Calculated properties

Q: What does PBEsol+D3 give for rock salt SrO (biaxial ε_∥ = +1.2%, (110) plane)?
A: The calculated energy band gap is 3.1 eV.
Experimentally, unstrained SrO (Fm-3m) has a band gap of 5.8 eV.

Q: What does HSE06 give for MgZnS2 (Pna2_1, #33)?
A: The calculated energy band gap is 4.0 eV.

Task: estimate the optPBE-vdW result for C40 VSi2 (P6422).
Answer: calculated energy band gap 0.0 eV
When it is measured, the band gap is 0 eV (a metal, no gap).

Task: estimate the GGA-PBEsol result for AuGaSSe (I2_12_12_1, #24).
Answer: calculated energy band gap 0.0 eV

Task: estimate the HSE06 result for TaNbMo6 (P4/mmm, #123).
Answer: calculated energy band gap 0.0 eV

Q: What does r²SCAN give for NbWMo2 (P4/mmm, #123)?
A: The calculated energy band gap is 0.0 eV.

Q: What does LDA+SOC give for AlInGa2As3Sb (Amm2) (+3% biaxial strain in the (001) plane) (remark: doubtful: the gap is so narrow that the bands may be crossed or inverted)?
A: The calculated energy band gap is 0.0 eV.

Task: estimate the AM05 result for MoPt6Zn (P4/mmm, #123).
Answer: calculated energy band gap 0.0 eV

Q: What does r2SCAN+D3(BJ) give for GeO2 (P-3m1, #164)?
A: The calculated energy band gap is 4.0 eV.
In experiments on GeO2 (rutile, P42/mnm), the band gap is 4.6 eV (single crystal, spectroscopic ellipsometry).

Q: What does optB88-vdW give for MgCdHgSe3 (P-4m2, #115)?
A: The calculated energy band gap is 0.5 eV.

Q: What does HSE12s give for Y3Hg2In (P4/mmm, #123)?
A: The calculated energy band gap is 0.0 eV.

Task: estimate the HSE06 result for Ca2LaNbO6 (C2/m, #12).
Answer: calculated energy band gap 4.5 eV

Task: estimate the evGW@r2SCAN result for AgBO2 (C2/m, #12).
Answer: calculated energy band gap 4.3 eV

Q: What does r²SCAN give for Zr2InAl (Cmmm)?
A: The calculated energy band gap is 0.0 eV.

Q: What does SOGGA give for Sc2PtAg (P4/mmm, #123)?
A: The calculated energy band gap is 0.0 eV.

Task: estimate the GGA-PBEsol result for Y4CuZn (P4/mmm, #123).
Answer: calculated energy band gap 0.0 eV